MnSb2O4 (P42/mbc): theory against experiment

Density: calculated: r²SCAN+U 5.22 g/cm³; DFT-r2SCAN 5.27 g/cm³ | lab: 5.31 g/cm³ (Pb3O4 type, X-ray density)
Lattice constant c: calculated: PBE+U 6.143 Å | lab: 5.992 Å (Pb3O4 type)
Band gap: calculated: r²SCAN+U 1.89 eV; DFT-HSE06 2.62 eV; DFT-r2SCAN 1.29 eV | lab: 2.65 eV (optical band gap)